First-principles data

| crystal | symmetry | case | theory | remark | result | experiment |
|---|---|---|---|---|---|---|
| monoclinic AuRuNiSi3 (gold ruthenium nickel silicide) | Pm | - | PBEsol | - | density 9.071 g/cm³; mean distance to the nearest neighbour 2.363 Å; lattice constant a 4.921 Å; lattice constant b 3.141 Å; lattice constant c 10.45 Å; β of the conventional cell 90.55 ° | - |
| Ac2HfN2S2 | I4/mmm | - | PBEsol | - | elastic Debye temperature 340.9 K | - |
| hexagonal In2ZrC (indium zirconium carbide) | P63/mmc | - | r2SCAN | - | bulk modulus 96 GPa | - |
| P2-NaCoO2 | P63/mmc | +4.5% shear strain between [1-100] and [0001] | r2SCAN | doubtful | hole mass (harmonic mean over directions) 3.928 m_e | - |
| rhombohedral TlCrF6 (thallium chromium fluoride) | R-3 | (0001)-plane biaxial strain: +1.5% | HSE06 | - | magnetic moment 0.38 μB/atom | - |
| tetragonal Hg3Zn2S5 (mercury zinc sulfide) | I-4m2 | uniaxial strain ε = -0.5% along [001] | HSE06 | - | volume 23.4 Å³/atom | - |
| hexagonal Ge1 Se1 | P63/mmc | (10-10)-plane biaxial strain: +1.2% | HSE06 | - | volume 22.8 Å³/atom | unstrained Ge1 Se1 (Pnma): volume 22.57 Å³/atom (diffraction) |
| orthorhombic H1 La2 Li1 O3 | Immm | +3% [100]/[010] shear strain | HSE06 | - | calculated band gap 3.17 eV | - |
| cubic Ba2BiTaO6 | Fm-3m | - | r2SCAN | - | hole mass (harmonic mean over directions) 0.354 m_e | - |
| orthorhombic Mg-Ti-Pd compound MgTiPd2 | Cmmm | - | r2SCAN | - | formation energy -0.63 eV/atom | - |
| BaHg2Bi4 | Cmmm | - | r2SCAN+D3(BJ) | - | calculated band gap 0.00 eV | - |
| Pb3CdSe4 | P4/mmm | -1% biaxial strain in the (100) plane | r2SCAN-L | - | energy relative to the unstrained cell 1.557 meV/atom; mean in-plane stress, positive in tension -0.971 GPa | - |